[HSE] monoclinic Al2In5Sb7 [Cm], Ga_Al defect (site 1 of 2), 1/6 substitution: calculated widest band gap in the vicinity of the Fermi level = 0.607 eV, calculated HOMO-LUMO gap = 0.607 eV
[LC-ωPBE] trigonal Sn2Hf3S5Se5 [P3m1], S_Sn^{0} defect (site 2 of 2), 45-site supercell: calculated widest band gap in the vicinity of the Fermi level = 5.502 eV, calculated HOMO-LUMO gap = 5.502 eV
[HSE] trigonal MgCa2BaSi2O8 [P-3], Sb_Si defect, 1/6 substitution: calculated widest band gap in the vicinity of the Fermi level = 2.224 eV, calculated HOMO-LUMO gap = 1.898 eV, total spin moment ms of the cell = 1 Bohr magnetons, largest local magnetic moment (spin contribution) = 0.256 Bohr magnetons
[RS-DDH] α-SnF2 [C2/c], Ge substituting for Sn (3-fold site), 6.25% Ge (remark: doubtful: the k-mesh, or the interpolation on it, may be too coarse): calculated widest band gap in the vicinity of the Fermi level = 5.219 eV, calculated HOMO-LUMO gap = 5.219 eV
[DD-PBE0] wurtzite CdTe [P63mc], Be substituting for Cd, 1 in 18: calculated widest band gap in the vicinity of the Fermi level = 1.431 eV, calculated HOMO-LUMO gap = 1.431 eV [lab value: CdTe (P63mc): band gap 1.47 eV (film, UV-Vis absorption)]
[CAM-B3LYP] monoclinic HgCd5S3Se3 [Cm], V_Se^{0} defect (site 3 of 3), 36-site supercell (remark: doubtful: the k-points may have missed a band edge, or a crossing of bands): calculated widest band gap in the vicinity of the Fermi level = 4.656 eV, calculated HOMO-LUMO gap = 4.656 eV
[WC] cadmium(II) chloride (CdCl2), two-dimensional structure: calculated widest band gap in the vicinity of the Fermi level = 4.034 eV, calculated HOMO-LUMO gap = 4.034 eV
[HSE] orthorhombic BiInPt2Ti2 [Fdd2]: calculated widest band gap in the vicinity of the Fermi level = 1.195 eV, calculated HOMO-LUMO gap = 1.195 eV
[r²SCAN+D3(BJ)] CsBr3 [Pnma], Te substituting for Br (4-fold site), 1 in 24: calculated widest band gap in the vicinity of the Fermi level = 1.812 eV, calculated HOMO-LUMO gap = 0.742 eV
[HSE] beta-ZnP2, Zn-site B (site 1 of 2), 1 out of 8 (remark: doubtful: the moment doesn't fit the electron count, so bands are partly filled on this k-mesh): calculated widest band gap in the vicinity of the Fermi level = 0.681 eV, calculated HOMO-LUMO gap = 0.000 eV, total spin moment ms of the cell = 0.750 Bohr magnetons, largest local magnetic moment (spin contribution) = 0.055 Bohr magnetons [lab value: undoped ZnP2 (beta, monoclinic, P21/c): band gap 1.6 eV (exciton optical spectroscopy)]
[revPBE0] tetragonal OsK2O2Cl4 [I4/mmm]: calculated widest band gap in the vicinity of the Fermi level = 4.245 eV, calculated HOMO-LUMO gap = 4.245 eV
[HSE] trigonal ordered Cs1.5Rb0.5KBi [P3m1]: calculated widest band gap in the vicinity of the Fermi level = 0.437 eV, calculated HOMO-LUMO gap = 0.437 eV
[DD-RSH-CAM] trigonal Cd2MgSTe2 [P3m1]: calculated widest band gap in the vicinity of the Fermi level = 1.697 eV, calculated HOMO-LUMO gap = 1.697 eV
[GGA-PBEsol] cubic double perovskite strontium aluminum tantalate, In_Ta defect, 1/4 substitution (remark: doubtful: the moment doesn't fit the electron count, so bands are partly filled on this k-mesh): calculated widest band gap in the vicinity of the Fermi level = 3.559 eV, calculated HOMO-LUMO gap = 0.000 eV
[HSE] Zn3V2O8 [Cmce], Cu substituting for Zn (site 1 of 2), 1 in 6: calculated widest band gap in the vicinity of the Fermi level = 3.578 eV, calculated HOMO-LUMO gap = 3.578 eV, total spin moment ms of the cell = 1 Bohr magnetons, largest local magnetic moment (spin contribution) = 0.769 Bohr magnetons [lab value: undoped Zn3V2O8 (Cmce): band gap 2.96 eV (powder, UV-vis absorption edge with integrating sphere)]
[SCAN0] cubic SnHgSrBa [F-43m], Si_Sn defect, 1/8 substitution: calculated widest band gap in the vicinity of the Fermi level = 1.097 eV, calculated HOMO-LUMO gap = 1.097 eV
[r²SCANh] tetragonal Fe4CeB4 [P42/n] (remark: doubtful): calculated widest band gap in the vicinity of the Fermi level = 0.661 eV, calculated HOMO-LUMO gap = 0.661 eV
[RS-DDH] monoclinic LaAcCs2S4 [P2/m], La_Ac^{0} defect, 32-site supercell: calculated widest band gap in the vicinity of the Fermi level = 3.964 eV, calculated HOMO-LUMO gap = 3.964 eV
[HSE] Y3Sc2InN6 [Cm], O substituting for N (next to 2 In, 3 Sc and 1 Y), 1 in 12: calculated widest band gap in the vicinity of the Fermi level = 1.554 eV, calculated HOMO-LUMO gap = 0.000 eV
[PBE0] GaBP2 [P3m1]: calculated widest band gap in the vicinity of the Fermi level = 1.674 eV, calculated HOMO-LUMO gap = 1.674 eV
[r²SCAN+D3(BJ)-ATM] orthorhombic Cs4Au2AsBi [Amm2], Sb_Bi defect, 1/4 substitution: calculated widest band gap in the vicinity of the Fermi level = 1.253 eV, calculated HOMO-LUMO gap = 1.253 eV
[LDA] monoclinic ordered Mg2Sn0.5Si0.5O4 [C2/m]: calculated widest band gap in the vicinity of the Fermi level = 3.172 eV, calculated HOMO-LUMO gap = 3.172 eV
[DD-r²SCANH] Ruddlesden-Popper strontium orthotitanate [I4/mmm], W_Ti defect, 1/9 substitution: calculated widest band gap in the vicinity of the Fermi level = 3.429 eV, calculated HOMO-LUMO gap = 0.789 eV [lab value: undoped Sr2TiO4 (I4/mmm): band gap 3.25 eV (powder, photoelectrochemical photocurrent spectrum)]
[r²SCAN] monoclinic Zn5MgSSe5 [Pm], Mg_Zn^{0} defect (site 4 of 5), 24-site supercell: calculated widest band gap in the vicinity of the Fermi level = 2.201 eV, calculated HOMO-LUMO gap = 2.201 eV